- Pt7Cu (Fm-3m, cubic), magnesium substituting for copper (Mg_Cu), 1 out of 4: r²SCAN unit cell dimension a 7.820 Å, ⟨d⟩ from the doped site to its 12 NNs 2.781 Å, change in cell volume per atom 0.552 %
- Y4As3Te (P63/mmc, hexagonal), selenium substituting for tellurium (Se_Te), 1 out of 6: r²SCAN unit cell dimension a 4.157 Å, unit-cell edge length c 27.45 Å, ⟨d⟩ from the doped site to its 6 NNs 3.077 Å, change in cell volume per atom -0.703 %
- Zr2RuPt3Si4 (P-4m2), Nb substituting for Zr, 1 in 8: r²SCAN unit cell dimension a 3.890 Å, unit-cell edge length c 10.51 Å, ⟨d⟩ from the doped site to its 12 NNs 2.972 Å, change in cell volume per atom -0.470 %
- A15 Ta3Sn, antimony substituting for tin (Sb_Sn), 1 out of 16: r²SCAN unit cell dimension a 5.292 Å, ⟨d⟩ from the doped site to its 12 NNs 2.950 Å, change in cell volume per atom -0.062 %
- ZrTiSi2O8 (I-4m2, tetragonal): HSE06 unit cell dimension a 6.461 Å, unit-cell edge length c 5.906 Å, volumetric mass density 4.354 g/cm^3, mean NN distance 1.694 Å, average nearest-neighbor distance around Ti (CN = 8) 2.114 Å
- Mo5RuAgAl (Pmm2, orthorhombic): r²SCAN unit cell dimension a 4.933 Å, b 4.976 Å, unit-cell edge length c 4.976 Å
- ZrCuSiP (P4/nmm, tetragonal): r²SCAN unit cell dimension a 3.577 Å, unit-cell edge length c 9.512 Å, volumetric mass density 5.834 g/cm^3, mean NN distance 2.513 Å, smallest interatomic separation 2.406 Å [experimental value: a = 3.567, c = 9.446 Å]
- In2Ga2PAs3 (Cmm2, orthorhombic), magnesium substituting for indium (Mg_In), 1 out of 8: r²SCAN unit cell dimension a 8.174 Å, b 8.214 Å, unit-cell edge length c 5.887 Å, ⟨d⟩ from the doped site to its 4 NNs 2.553 Å, change in cell volume per atom -0.546 %
- corundum-type Ga2O3, mercury substituting for gallium (Hg_Ga), 1 out of 16: r²SCAN unit cell dimension a 5.034 Å, unit-cell edge length c 13.54 Å, ⟨d⟩ from the doped site to its 6 NNs 2.234 Å, change in cell volume per atom 2.776 %
- CdZn3S2Se2 (R3m, rhombohedral), indium substituting for zinc (In_Zn) (next to 4 S), 1 out of 12: r²SCAN unit cell dimension a 4.035 Å, unit-cell edge length c 39.44 Å, ⟨d⟩ from the doped site to its 4 NNs 2.598 Å, change in cell volume per atom 2.757 %
- BaCa3Ir (R-3m, rhombohedral): r²SCAN unit cell dimension a 8.041 Å, unit-cell edge length c 9.833 Å
- ScAl2 (Cmmm, orthorhombic): r²SCAN unit cell dimension a 4.464 Å, b 7.731 Å, unit-cell edge length c 3.162 Å